{"compound": "intermetallic LiPdGa2", "space_group": "No. 225", "method": "GGA-PBEsol", "remark": "without LO-TO splitting", "top zone-centre optical mode [cm⁻¹]": 358}
{"compound": "CdHgSSe", "space_group": "No. 156", "method": "PET-OMAD-S (machine-learned potential)", "isotropic shear modulus μ (Hill approximation) [GPa]": 14.35, "modulus of elasticity (Hill average) [GPa]": 39.55, "stiffness matrix element C11 [GPa]": 74.03, "stiffness matrix element C12 [GPa]": 47.77, "stiffness matrix element C13 [GPa]": 39.33, "stiffness matrix element C33 [GPa]": 85.40}
{"compound": "ε-ZrH2", "space_group": "I4/mmm", "method": "r²SCAN", "ab-plane ρ × λ [10⁻¹⁶ Ω m²]": 20.08, "ρ0 × λ (∥ c) [10⁻¹⁶ Ω m²]": 18.53}
{"compound": "NiAs-type SnCu", "system": "uniaxial strain ∥ [0001]: -1%", "experimental value": "unstrained SnCu (NiAs type, P63/mmc): a = 4.198, c = 5.096 Å", "method": "GGA-PBEsol", "a [angstrom]": 4.128, "c [angstrom]": 4.931, "density [g/cm^3]": 8.317, "average nearest-neighbour interatomic distance [angstrom]": 2.574, "shortest Sn–X distance (X in the first shell) [angstrom]": 2.683, "maximum first-shell bond length around tin [angstrom]": 2.683}
{"compound": "diamond cubic Sn", "system": "+0.8% biaxial strain parallel to (110)", "method": "GFN1-xTB (tight binding)", "strain energy [meV per atom]": 1.409, "mean in-plane stress σ∥ (positive = tensile) [GPa]": 0.775}
{"compound": "ZrTi2NbN4 (zirconium titanium niobium nitride)", "space_group": "No. 99", "method": "GGA-PBEsol", "electronic density of states near the Fermi level (within about 0.2 eV) [states/eV per atom]": 0.406, "isotropic shear modulus μ (Hill approximation) [GPa]": 169.2, "modulus of elasticity (Hill average) [GPa]": 425.3, "stiffness matrix element C11 [GPa]": 504.9, "stiffness matrix element C12 [GPa]": 250.7, "stiffness matrix element C13 [GPa]": 130.1}
{"compound": "rock-salt RbBr", "space_group": "Fm-3m", "experimental value": "Poisson's ratio 0.298 (NaCl structure, polycrystal, 298 K, Voigt-Reuss-Hill average of single-crystal constants, from single-crystal elastic constants), longitudinal speed of sound 2.585 km/s (rock salt, single crystal, 295 K, Hill average of single-crystal constants, ultrasonic pulse), transverse speed of sound 1.37 km/s (B1, polycrystal), Debye temperature 135 K (calorimetric)", "method": "GGA-PBE", "Hill-averaged Poisson ratio": 0.273, "longitudinal sound velocity vl (polycrystalline) [km/s]": 2.530, "polycrystalline transverse sound velocity [km/s]": 1.413, "Debye temperature (elastic) [K]": 133.5}
{"compound": "AlBN2", "space_group": "No. 160", "system": "+0.8% biaxial strain parallel to (0001)", "method": "optB88-vdW", "volume per atom [Å^3/atom]": 8}
{"compound": "NaNbS2 (sodium niobium sulfide)", "space_group": "No. 194", "method": "GGA-PBEsol", "isotropic shear modulus μ (Hill approximation) [GPa]": 52.93, "modulus of elasticity (Hill average) [GPa]": 131.0, "stiffness matrix element C11 [GPa]": 173.2, "stiffness matrix element C12 [GPa]": 52.07, "stiffness matrix element C13 [GPa]": 39.53}
{"compound": "TiTaCN", "space_group": "P4/mmm", "method": "MACE-MPA-0 (machine-learned potential)", "bulk modulus [GPa]": 309}
{"compound": "intermetallic BaSr", "space_group": "No. 123", "method": "GGA-PBEsol", "electronic density of states near the Fermi level (within about 0.4 eV) [states/eV per atom]": 1.560, "alloy formation energy referenced to the Fm-3m phases of strontium and barium [meV per atom]": 7.973}
{"compound": "InAlN2 (indium aluminum nitride)", "space_group": "No. 166", "method": "GGA-PBEsol", "isotropic shear modulus μ (Hill approximation) [GPa]": 134.7, "modulus of elasticity (Hill average) [GPa]": 334.2, "stiffness matrix element C11 [GPa]": 411.4, "stiffness matrix element C12 [GPa]": 133.4, "stiffness matrix element C13 [GPa]": 93.30}
{"compound": "intermetallic TiNbMoAl", "space_group": "No. 216", "method": "SevenNet-0 (machine-learned potential)", "isotropic shear modulus μ (Hill approximation) [GPa]": 16.67, "modulus of elasticity (Hill average) [GPa]": 48.27, "stiffness matrix element C11 [GPa]": 167.5, "stiffness matrix element C12 [GPa]": 146.7, "stiffness matrix element C44 [GPa]": 22.86, "Hill-averaged Poisson ratio": 0.448}
{"compound": "RbLuSe2", "space_group": "R-3m", "method": "r²SCAN", "remark": "doubtful: it includes the strain energy of another functional's geometry", "formation energy from the elements [eV per atom]": -2.0}
{"compound": "Ti2ZrC3 (titanium zirconium carbide)", "space_group": "No. 139", "method": "GGA-PBE", "remark": "doubtful: it includes the strain energy of another functional's geometry", "formation energy from the elements [eV per atom]": -0.8}
{"compound": "InGaAlAs3 (indium gallium aluminum arsenide)", "space_group": "No. 44", "method": "GGA-PBE", "formation energy from the elements [eV per atom]": -0.3}
{"compound": "intermetallic AgMgPdSn", "space_group": "No. 216", "method": "LDA", "volume per atom [Å^3/atom]": 17}
{"compound": "TaVC2 (tantalum vanadium carbide)", "space_group": "No. 164", "method": "GGA-PBEsol", "density [g/cm^3]": 10.24, "average nearest-neighbour interatomic distance [angstrom]": 2.158, "a [angstrom]": 3.009, "c [angstrom]": 5.294, "mean Ta-site bond distance (CN = 6) [angstrom]": 2.238}
{"compound": "Zn2SeTe", "space_group": "No. 115", "experimental value": "ZnSe0.5Te0.5 (alloy, F-43m): band gap 2.3 eV", "method": "HSE", "calculated Eg^dir [eV]": 1.671}
{"compound": "Nowotny–Juza LiZnN", "system": "at 10 gigapascals", "experimental value": "LiZnN (F-43m) at ambient pressure: volume 9.67 Å³/atom (diffraction)", "method": "PET-MAD-S 1.6 (machine-learned potential)", "volume per atom [Å^3/atom]": 9}
{"compound": "YGaN2 (yttrium gallium nitride)", "space_group": "No. 156", "method": "GW (G₀W₀@PBE)", "calculated Eg^dir [eV]": 1.848}
{"compound": "Ca3PbS4 (calcium lead sulfide)", "space_group": "No. 221", "method": "rev-vdW-DF2", "remark": "doubtful", "mixing enthalpy with respect to Fm-3m CaS and Fm-3m PbS [meV per atom]": 27.81}
{"compound": "La2O2Se", "space_group": "P-3m1", "system": "+1.5% uniaxial strain along [0001]", "experimental value": "unstrained La2O2Se (P-3m1): a = 4.07, c = 7.124 Å (diffraction)", "method": "GGA-PBEsol", "a [angstrom]": 4.029, "c [angstrom]": 7.200, "density [g/cm^3]": 6.380, "average nearest-neighbour interatomic distance [angstrom]": 2.552, "shortest O–X distance (X in the first shell) [angstrom]": 2.411, "maximum first-shell bond length around oxygen [angstrom]": 2.414}
{"compound": "SiGe", "space_group": "No. 164", "system": "uniaxial ε_[0001] = +3.6%, ε⊥ = 0", "method": "GGA-PBE", "remark": "doubtful: the gap is so narrow that the bands may be crossed or inverted", "calculated Eg^dir [eV]": 0.095}
{"compound": "ZrRuNiSi2", "space_group": "I-4m2", "method": "AM05", "remark": "doubtful: it includes the strain energy of another functional's geometry", "formation energy from the elements [eV per atom]": -0.9}
{"compound": "rocksalt SnSb", "space_group": "No. 225", "experimental value": "SnSb (rhombohedral, incommensurately modulated superlattice, R-3m): Debye temperature 208 K (calorimetric, specific heat)", "method": "GGA-PBEsol", "remark": "doubtful", "isotropic shear modulus μ (Hill approximation) [GPa]": 23.62, "modulus of elasticity (Hill average) [GPa]": 62.58, "Hill-averaged Poisson ratio": 0.325, "longitudinal sound velocity vl (polycrystalline) [km/s]": 3.584, "polycrystalline transverse sound velocity [km/s]": 1.826, "Debye temperature (elastic) [K]": 200.2}
{"compound": "NiCuAl2", "space_group": "P4/mmm", "system": "on the lattice of RuCuAl2", "method": "GGA-PBEsol", "bulk resistivity at room temperature [μΩ cm]": 9}
{"compound": "VNbCN", "space_group": "R3m", "system": "on the lattice of TiNbCN", "method": "GGA-PBEsol", "average nearest-neighbour interatomic distance [angstrom]": 2.124, "mean V-site bond distance (CN = 6) [angstrom]": 2.139}
{"compound": "B6Sb5As", "space_group": "No. 8", "method": "GGA-PBEsol", "average distance between As and its 4 nearest neighbours [angstrom]": 2.105, "average distance between Sb and its 4 nearest neighbours [angstrom]": 2.261}
{"compound": "hexagonal NbB2", "system": "uniaxial strain ∥ [11-20]: -2%", "method": "LDA", "electronic density of states near the Fermi level (within about 0.2 eV) [states/eV per atom]": 0.342, "Fermi velocity averaged over the Fermi surface [10⁵ m/s]": 8.266}
{"compound": "KYTe2 (potassium yttrium telluride)", "space_group": "No. 166", "method": "GGA-PBEsol", "remark": "without LO-TO splitting", "top zone-centre optical mode [cm⁻¹]": 182}
{"compound": "BN", "space_group": "No. 187", "system": "-3% biaxial strain parallel to (0001)", "experimental value": "BN (hexagonal (h-BN), P63/mmc): smallest direct gap 6.4 eV (film, 300 K, photocurrent spectroscopy)", "method": "LDA", "calculated Eg^dir [eV]": 4.559}